DFT results

compound & symmetry & system & theory & remark & highest Γ-point phonon frequency [cm-1] & experiment \\
\hline
PtRu & P4/mmm, No. 123 & under +2.25% shear between [100] and [001] & HSE06 hybrid DFT & without LO-TO splitting & 212 & - \\
chalcopyrite AlCuS2 & - & - & r2SCAN meta-GGA & without LO-TO splitting & 445 & highest zone-centre phonon 446 cm⁻¹ (single crystal, 300 K, Raman scattering) \\
ordered MgS0.5Se0.5 & I-42d, No. 122 & - & DFT (PBEsol) & without LO-TO splitting & 333 & - \\
SnPtS2Te2 & P3m1 & - & r²SCAN+D3(BJ) & without LO-TO splitting & 307 & - \\
Ga3N2P & I-4m2, No. 119 & - & r2SCAN meta-GGA & without LO-TO splitting & 599 & - \\
GaKRbF5 & Pmmm, No. 47 & - & DFT (PBEsol) & without LO-TO splitting & 508 & - \\
CdAg2SiSe3Te & Cm, No. 8 & biaxial ε_∥ = +1.5%, (100) plane & r2SCAN meta-GGA & without LO-TO splitting & 390 & - \\
MgSrAsH & P3m1, No. 156 & - & DFT (PBEsol) & doubtful: it relaxed to a cell whose proportions differ from the given one's by over 8%; without LO-TO splitting & 785 & - \\
AuLaNaP & F-43m, No. 216 & - & PET-OMat-S (machine-learned potential) & without LO-TO splitting & 170 & - \\
CoIrZrMg & F-43m, No. 216 & (110) in-plane biaxial strain of +3%, no out-of-plane cell relaxation & HSE12 & without LO-TO splitting & 306 & - \\
AlInS3 & Cc, No. 9 & - & DFT (PBEsol) & without LO-TO splitting & 487 & - \\
ordered Hf0.25Zr0.5Ti0.25N & Pmm2, No. 25 & - & DFT (PBEsol) & without LO-TO splitting & 575 & - \\